Computed values

When TaNb (space group Pm-3m) is calculated with DFT-PBE (remark: without LO-TO splitting), the maximum zone-center phonon frequency (no LO-TO splitting) is 189 cm⁻¹.

We ran DFT-PBEsol on ordered BaHf0.5Zr0.5O3 (space group P4/mmm) (-1.5% uniaxial strain along [110], other dimensions held) (remark: without LO-TO splitting) and found that its maximum zone-center phonon frequency (no LO-TO splitting) is 736 cm⁻¹.

We ran DFT-PBE on Mn2Pd (space group P-3m1) (remark: not the ground state; without LO-TO splitting) and found that its maximum zone-center phonon frequency (no LO-TO splitting) is 253 cm⁻¹.

We ran DFT-PBE on ZnCaPI (space group R3m) (remark: without LO-TO splitting) and found that its maximum zone-center phonon frequency (no LO-TO splitting) is 286 cm⁻¹.

When Al2NP (space group R3m) is calculated with MACE-MPA-0+D3(BJ) (machine-learned potential) (remark: without LO-TO splitting), the maximum zone-center phonon frequency (no LO-TO splitting) is 719 cm⁻¹.

When Hg5LiO3F5 (space group R3m) is calculated with SevenNet-0 (machine-learned potential) (remark: without LO-TO splitting), the maximum zone-center phonon frequency (no LO-TO splitting) is 458 cm⁻¹.

We ran DFT-PBEsol on zinc-blende ZnS (space group F-43m) (+1% biaxial strain in the (001) plane, other dimensions held) (remark: without LO-TO splitting) and found that its maximum zone-center phonon frequency (no LO-TO splitting) is 272 cm⁻¹. Experimentally, unstrained ZnS (F-43m) has a highest zone-centre phonon of 278 cm⁻¹ (at 16 K, by Raman scattering).

When δ-TiN is calculated with DFT (LDA) (remark: without LO-TO splitting), the maximum zone-center phonon frequency (no LO-TO splitting) is 554 cm⁻¹.

We ran MACE-MPA-0 (machine-learned potential) on ordered Ge0.5Sn0.5S0.5Te0.25Se0.25 (space group Pmm2) (remark: without LO-TO splitting) and found that its maximum zone-center phonon frequency (no LO-TO splitting) is 246 cm⁻¹.

We ran DFT-PBE on quartz (SiO2) (space group P3221) (remark: without LO-TO splitting) and found that its maximum zone-center phonon frequency (no LO-TO splitting) is 1137 cm⁻¹. Experimentally, it has a highest zone-centre phonon of 1157 cm⁻¹ (1.5 K, infrared reflectivity fit).

When PtCo2Fe3 (space group P-3m1) is calculated with MACE-MPA-0 (machine-learned potential) (remark: without LO-TO splitting), the maximum zone-center phonon frequency (no LO-TO splitting) is 255 cm⁻¹.

We ran PET-MAD-S 1.6+D3(BJ) (machine-learned potential) on InB7N8 (space group Cmm2) (remark: without LO-TO splitting) and found that its maximum zone-center phonon frequency (no LO-TO splitting) is 1584 cm⁻¹.

We ran PET-OMAD-S (machine-learned potential) on HgPb2S2Te (space group P3m1) (remark: without LO-TO splitting) and found that its maximum zone-center phonon frequency (no LO-TO splitting) is 211 cm⁻¹.

We ran Stillinger-Weber (force field) on ordered HgS0.5Se0.5 (space group P-4m2) (+1% uniaxial strain along [001]) (remark: without LO-TO splitting) and found that its maximum zone-center phonon frequency (no LO-TO splitting) is 337 cm⁻¹.

We ran DFT-PBEsol on InYN2 (space group P3m1) (remark: without LO-TO splitting) and found that its maximum zone-center phonon frequency (no LO-TO splitting) is 520 cm⁻¹.

When Pb3S2Se (space group P-3m1) is calculated with DFT-PBEsol (remark: without LO-TO splitting), the maximum zone-center phonon frequency (no LO-TO splitting) is 229 cm⁻¹.

When TaSi7C8 (space group P3m1) is calculated with PET-OMat-S (machine-learned potential) (remark: without LO-TO splitting), the maximum zone-center phonon frequency (no LO-TO splitting) is 885 cm⁻¹.

When NbYO4 (space group P-4m2) is calculated with DFT-r2SCAN (remark: without LO-TO splitting), the maximum zone-center phonon frequency (no LO-TO splitting) is 659 cm⁻¹. In the lab, NbYO4 (M fergusonite (monoclinic), C2/c) shows a highest zone-centre phonon of 832 cm⁻¹ (Raman-active modes only, Raman spectroscopy).

We ran DFT (LDA) on PbLiI3 (space group Pm-3m) (remark: without LO-TO splitting) and found that its maximum zone-center phonon frequency (no LO-TO splitting) is 101 cm⁻¹.

We ran rigid-ion Morse (force field) on SnZrBa2O6 (space group P4/mmm) (remark: without LO-TO splitting) and found that its maximum zone-center phonon frequency (no LO-TO splitting) is 839 cm⁻¹.

We ran revPBE+D3(BJ) on Al3PAs2 (space group Imm2) (at 6 GPa) (remark: without LO-TO splitting) and found that its maximum zone-center phonon frequency (no LO-TO splitting) is 482 cm⁻¹.

When γ-MoC (space group P-6m2) (at 6 GPa) is calculated with RPBE (remark: without LO-TO splitting), the maximum zone-center phonon frequency (no LO-TO splitting) is 608 cm⁻¹.

We ran DFT-PBE on alpha-Hf (-1.5% biaxial strain in the (10-10) plane) (remark: without LO-TO splitting) and found that its maximum zone-center phonon frequency (no LO-TO splitting) is 111 cm⁻¹.

When t-ZrO2 (+3% uniaxial strain along [110], other dimensions held) is calculated with DFT-PBEsol (remark: without LO-TO splitting), the maximum zone-center phonon frequency (no LO-TO splitting) is 624 cm⁻¹. In experiments on unstrained ZrO2 (tetragonal, P42/nmc), the highest zone-centre phonon is 648 cm⁻¹ (powder, Raman spectroscopy).

We ran rigid-ion Morse (force field) on Zr3GeO8 (space group R-3m) (remark: without LO-TO splitting) and found that its maximum zone-center phonon frequency (no LO-TO splitting) is 768 cm⁻¹.

When Al2CuTi (space group R3m) is calculated with EAM (force field) (remark: without LO-TO splitting), the maximum zone-center phonon frequency (no LO-TO splitting) is 292 cm⁻¹.

We ran PBEsol+D3 on orthorhombic SiSe2 (space group Ibam) (+1.5% biaxial strain in the (001) plane) (remark: doubtful: it relaxed to a cell whose proportions differ from the given one's by over 8%; without LO-TO splitting) and found that its maximum zone-center phonon frequency (no LO-TO splitting) is 509 cm⁻¹. As measured, unstrained SiSe2 (bulk chain structure of edge-sharing tetrahedra, Ibam) has a highest zone-centre phonon of 515 cm⁻¹ (Raman).

We ran DFT-PBE on K4SbTaO6 (space group P3) (-4.5% uniaxial strain along [0001]) (remark: without LO-TO splitting) and found that its maximum zone-center phonon frequency (no LO-TO splitting) is 766 cm⁻¹.

We ran PET-OMat-S (machine-learned potential) on RuReTa2 (space group Fm-3m) (remark: without LO-TO splitting) and found that its maximum zone-center phonon frequency (no LO-TO splitting) is 180 cm⁻¹.

We ran WC on CdKSb (space group P4/nmm) (+3% biaxial strain in the (001) plane) (remark: without LO-TO splitting) and found that its maximum zone-center phonon frequency (no LO-TO splitting) is 137 cm⁻¹.

We ran MACE-MPA-0 (machine-learned potential) on Mg6O5S (space group P2/m) (remark: without LO-TO splitting) and found that its maximum zone-center phonon frequency (no LO-TO splitting) is 559 cm⁻¹.

When antiperovskite GaFe3C is calculated with DFT-PBEsol (remark: without LO-TO splitting), the maximum zone-center phonon frequency (no LO-TO splitting) is 699 cm⁻¹.